DFT results

crystal & symmetry & method & average volume per atom [A^3/atom] & experiment \\
\hline
Ba2Ni3Si3P6 & R32, no. 155 & DFT-r2SCAN & 18.7 & - \\
Eu2P2O7 & C2/m & r2SCAN+rVV10 & 14.5 & - \\
Cu2TiCl6 & P-3, no. 147 & DFT-r2SCAN & 22.7 & - \\
ZnSi(OH)6 & P2_1, no. 4 & r2SCAN+rVV10 & 6.8 & - \\
(C2H8N)2(Br2)Br2 & Pbam, no. 55 & r2SCAN+D4 & 13.1 & - \\
BaFe2(PO4)2 & P1 & r2SCAN+U & 12.4 & - \\
Cs2FeCrBr6 & Cc, no. 9 & r2SCAN+U+rVV10 & 31.0 & - \\
YNiIn2 & Cmcm, no. 63 & DFT-PBE & 21.1 & volume = 20.52 Å³/atom (diffraction) \\
KFe2Ni4Se2 & P4/mmm & DFT-PBE & 16.2 & - \\
Y4Cu3Al5 & P2/m & DFT-r2SCAN & 18.8 & - \\
Cu3Te2 & R-3m, no. 166 & rev-vdW-DF2 & 19.8 & - \\
Hf3Sn2Se8 & R-3m, no. 166 & r2SCAN+rVV10 & 28.4 & - \\
K2O & Pnma, no. 62 & DFT-r2SCAN & 19.8 & K2O (Fm-3m): volume = 22.22 Å³/atom (diffraction) \\
MoSbF8 & C2/m, no. 12 & r2SCAN+U & 13.4 & - \\
Ni9O10 & P-1, no. 2 & r2SCAN+U & 9.4 & - \\
LaSmAsTe & P2_1/m, no. 11 & DFT-PBE & 30.2 & - \\